Simulation summary

Calculations on CsMgCl3 (P63/mmc) with time-dependent LDA yield a main peak of electron energy loss by TDDFT of 21.3 eV.
Calculations on SrGa2S4 (Cccm) with r2SCAN meta-GGA yield an energy of formation of -1.36 eV/atom.
With r2SCAN+rVV10, we obtain for ScBr2 (P-3m1) an energy of formation of -1.74 eV/atom.
Calculations on CaHSI (Ima2) with r2SCAN+rVV10 yield a density of 2.99 g/cm³, an energy above competing phases of 31 meV/atom and a cohesive energy of 3.62 eV/atom.
Calculations on Ti2Mo3Ge3 (Fmm2) with r2SCAN+rVV10 yield a volume of 15.1 Å³/atom.
With r2SCAN+rVV10, we obtain for LaNiBH (P4/nmm) (remark: the magnetic order is undecided) a net moment of 0.07 μB/atom.
With r2SCAN meta-GGA, we obtain for LiY2Pb6 (Fm-3m) a volume of 27.7 Å³/atom.
With r2SCAN+rVV10, we obtain for YOS (P-3m1) a volume of 17.8 Å³/atom.
With HSE06 hybrid DFT, we obtain for LiCa2Ta3O10 (I-4m2) a net moment of 0.00 μB/atom.
With PBEsol with the coupling to phonons, we obtain for MgCu2-type ZrW2 a Sommerfeld coefficient γ of 3.76 mJ/(mol K²).
With PBEsol with the coupling to phonons, we obtain for CuAu5 (P4/mmm) a Sommerfeld coefficient γ of 4.81 mJ/(mol K²).
Calculations on ScTaC2 (R-3m) with r2SCAN meta-GGA yield a phonon-limited resistivity at 300 K along the best direction in r2SCAN of 17.91 μΩ cm, a ratio of the highest to the lowest resistivity by direction in r2SCAN of 1.03, a phonon-limited resistivity at 77 K by Ziman's formula in r2SCAN of 1.74 μΩ cm, a rise of the phonon-limited resistivity with temperature at 300 K of 0.48 % per K, a Drude lifetime of the electrons at 300 K in r2SCAN of 19.7 fs and a plasma energy in r2SCAN of 3.71 eV.
With r2SCAN, from the optical spectrum, we obtain for LiSb2 (P4/mmm) a plasma energy of the free electrons of 9.48 eV.
With derived from perturbation theory for the dielectric response (r2SCAN), we obtain for α-MoO3 (Pnma) a largest principal refractive index of 2.40 and a largest principal Born charge of Mo of 7.64 e.
Calculations on LaNiPt4 (P-6m2) with r2SCAN meta-GGA yield a volume of 17.8 Å³/atom.
With DFT (PBEsol), we obtain for MoAlSi (Fdd2) a phonon-limited resistivity at 300 K along the best direction of 26.37 μΩ cm, a ratio of the highest to the lowest resistivity by direction of 1.53, a phonon-limited resistivity at 77 K by Ziman's formula of 3.16 μΩ cm, a rise of the phonon-limited resistivity with temperature at 300 K of 0.40 % per K, a Drude lifetime of the electrons at 300 K of 13.8 fs and a plasma energy in PBEsol of 3.36 eV.
With r2SCAN meta-GGA, we obtain for K2Be3SiAs4 (C222) a static permittivity of 11.8.
With DD-RSH-CAM, we obtain for alpha-V2O5 (Pmmn) a calculated band gap of 4.77 eV. Experiment gives V2O5 (Pmmn) an optical gap of 2.35 eV (layered bulk V2O5, optical measurement from earlier literature).
With r2SCAN meta-GGA, we obtain for Sr2Ge2TeO9 (I222) a density of 5.22 g/cm³, an energy above competing phases of 94 meV/atom and a cohesive energy of 4.87 eV/atom.
Calculations on Zn2SiO4 (I-42d) with HSE06 hybrid DFT yield a calculated band gap of 4.74 eV. Experiment gives Zn2SiO4 (willemite, R-3) a band gap of 5.4 eV.
With PBEsol, from the optical spectrum, we obtain for Y2NiTe6 (Amm2) (wavelength: 633, thickness: 10) a plasma energy of the free electrons of 5.78 eV.
With r2SCAN+rVV10, we obtain for Tl4HgBr6 (Im-3m) a calculated least direct gap of 2.28 eV.
With r2SCAN+rVV10, we obtain for Hg2InSe3I (P21) a volume of 30.6 Å³/atom.
With r2SCAN meta-GGA, we obtain for Y2MgCdSn2 (Immm) (no spin) an energy of formation of -0.65 eV/atom.
Calculations on Na2HgS2 (P21/c) with HSE06 hybrid DFT yield a calculated least direct gap of 3.07 eV.
Calculations on TiTeS (P3m1) with r2SCAN+D4 yield a calculated band gap of 0.00 eV.
With DFT (PBE), we obtain for NaCaBi (P63/mmc) an energy of formation of -0.68 eV/atom.
With r2SCAN+rVV10, we obtain for BaSnGeF (P4/nmm) a net moment of 0.00 μB/atom.
Calculations on Na2(N3)Cl (C2/m) with r2SCAN meta-GGA yield a density of 1.99 g/cm³ and a cohesive energy of 3.74 eV/atom.
With r2SCAN, of the electrons alone, at long wavelengths, we obtain for TlGaTe2 (I4/mcm) a birefringence of 0.161 and a refractive index of 3.428.
With r2SCAN meta-GGA, we obtain for MgAs2O6 (P-31m) a density of 5.01 g/cm³, an energy above competing phases of -49 meV/atom and a cohesive energy of 4.49 eV/atom.
With DFT (PBE), we obtain for NaCu2Ge (R-3m) a volume of 20.0 Å³/atom.